Calculations on the (110) facet of VW2GeSi5 in I4mm (4.5 Å thick film) with PBEsol yield an electron work function of 4.53 eV.

With r2SCAN, we obtain for Ge_{Ga} (next to 1 In and 3 S) in a sheet of In2Ga2S3Se (x_Ge = 25%) a calculated largest eigenvalue gap in the neighborhood of the Fermi level of 1.063 eV and a calculated E_LUMO − E_HOMO of 0.000 eV.

With HSE06, we obtain for a neutral O vacancy (next to 1 Hf) in La4HfZrO10 in Amm2 (48-atom cell, from the pure elements) (remark: doubtful) an E_f of 6.60 eV.

Calculations on MgY2Rh3 in P-3m1 with PET-OMat-S (machine-learned potential) yield a lowest optical phonon frequency at Γ (imaginary shown as negative) of 54.44 cm-1.

With PBEsol, we obtain for a neutral Si-on-Cu antisite in ZrNbCu2Si4 in P4mm (32-atom cell) a DOS near E_F (about ±0.4 eV) of 0.257 states/eV per atom.

With r2SCAN, we obtain for the (010) surface of InAlPAs in Cm (6.1 Å film) a surface energy of 0.81 J/m^2.

Calculations on a (100)-oriented film of Hf4Ru3Ir (~11 Å thick ({110} of the parent cubic lattice), outermost Ru replaced by Fe) with PBEsol yield a DOS near E_F (about ±0.2 eV) of 0.639 states/eV per atom, a near-E_F spin polarization of -22.86 % and a max. atomic spin moment m_s of 1.087 μB.

Calculations on a neutral Pt-on-Pd antisite (next to 2 Ag, 8 Pd and 2 Pt) in PtPd6Ag in P4/mmm (32-atom cell) with PBEsol yield a DOS near E_F (about ±0.4 eV) of 1.462 states/eV per atom.

With PET-OMat-S (machine-learned potential), we obtain for YNiF5 in C2/c (remark: not the ground state) a volume of 14.6 A^3/atom.

Calculations on Ti2NbPd8 in C2/m with HSE06 yield a DOS near E_F (about ±0.4 eV) of 0.395 states/eV per atom.

With r2SCAN, we obtain for Si_{O} in SrRu2O6 in P-31m (x_Si = 5.56%) a unit cell dimension c of 5.083 Å, an average distance from the dopant site to its 2 nearest neighbors of 1.635 Å and a volumetric strain based on volume per atom of -0.720 %.

Calculations on S_{Cl} in a sheet of WO2Cl2 (x_S = 25%) with PBEsol yield a net magnetic moment of the simulation cell (spin only) of 1 μB and a max. atomic spin moment m_s of 0.607 μB.

Calculations on N substituting for S in Y2TeS in P63/mmc (1 in 8) with rVV10 (remark: doubtful: it includes the strain energy of another functional's geometry) yield an energy of substitution of 1.22 eV.

With vdW-DF2, we obtain for the (110) facet of BaLa8Ir4 in C2/m (4.1 Å thick film) an electron work function of 1.86 eV.

Calculations on the (101) surface of rutile SnO2 in P42/mnm (10.7 Å film) with r2SCAN yield a conduction band minimum below the vacuum level of 6.28 eV. As measured, SnO2 (P42/mnm) has an electron affinity of 4.8 eV.

Calculations on the (100) facet of GaAlAsSb in Pmm2 (14.6 Å thick film) with r2SCAN yield a surface energy of 0.68 J/m^2.

With HISS+SOC, we obtain for Bi2OS2 in C2/m a m_e* of 0.41 m_e.

With PBEsol+DMFT, we obtain for Fe2MnGeN in I4/mcm a maximum dynamically screened moment of a d shell in the paramagnetic state of 1.404 μB, a maximum equal-time d-shell moment of 2.386 μB and a mass enhancement m*/m of 2.358.

With r2SCAN+rVV10, we obtain for the (10-10) facet of CoIn in P6/mmm (10.4 Å thick film) an electron work function of 4.46 eV.

Calculations on Co_{Cr} in WMo3CrC5 in Amm2 (substitution level 1/5) with MACE-MPA-0 (machine-learned potential) yield an energy of substitution of 1.02 eV.

With r2SCAN, we obtain for V_{Cu}^× (next to 4 Ag, 4 Co and 4 Cu) in CoAgCu3 in I4mm (supercell of 25 atoms) a net magnetic moment of the simulation cell (spin only) of 9.383 μB and a max. atomic spin moment m_s of 1.948 μB.

With LDA+U, we obtain for Cu_{i}^× in MgZrSi2O7 in C2 (supercell of 33 atoms) a net magnetic moment of the simulation cell (spin only) of 0.926 μB and a max. atomic spin moment m_s of 0.587 μB.

With r2SCAN, we obtain for the (0001) facet of Fe2Co2Al in R-3m (12.4 Å thick film) an electron work function of 4.13 eV.

Calculations on Nb_{Si} in CdI2-type SiS2 (substitution level 1/9) with r2SCAN+D3(BJ) yield a calculated largest eigenvalue gap in the neighborhood of the Fermi level of 0.887 eV and a calculated E_LUMO − E_HOMO of 0.000 eV.

Calculations on Ti4MnBi2 in I4/mcm with r2SCAN yield a DOS near E_F (about ±0.4 eV) of 0.673 states/eV per atom, a near-E_F spin polarization of 15.96 % and a max. atomic spin moment m_s of 1.854 μB.

With vdW-DF-cx, we obtain for Y substituting for La in LaAl3O6 in C2/c (1 in 4) a calculated largest eigenvalue gap in the neighborhood of the Fermi level of 4.098 eV and a calculated E_LUMO − E_HOMO of 4.098 eV.

Calculations on the (010) facet of YIrGe in Pnma (4.3 Å thick film) with PBEsol yield a DOS near E_F (about ±0.2 eV) of 0.826 states/eV per atom.

With PBEsol, we obtain for Sn_{Mg} in Mg3RhPd2Ga3 in P-62m (substitution level 1/9) an energy of substitution of 0.28 eV.

With HSE06, we obtain for the (110) facet of Mn2FePdNi2 in P4mm (5.8 Å thick film) (remark: doubtful: it includes the strain energy of another functional's geometry) a surface energy of 1.63 J/m^2.

Calculations on Li_{i}^× in Li3SbNi2O6 in C2/m (supercell of 36 atoms) with r2SCAN0 (remark: doubtful) yield a calculated largest eigenvalue gap in the neighborhood of the Fermi level of 1.800 eV.

With r2SCAN, we obtain for KBiO2 in C2/c a volume of 19.1 A^3/atom. When it is measured, the volume is 18.92 Å³/atom (diffraction).

Calculations on YCrPt6 in P4/mmm with HSE06 (remark: doubtful: the cells may be in different spin or electronic states, so their differences needn't come from the stated change) yield a DOS near E_F (about ±0.4 eV) of 0.624 states/eV per atom and a near-E_F spin polarization of 39.97 %.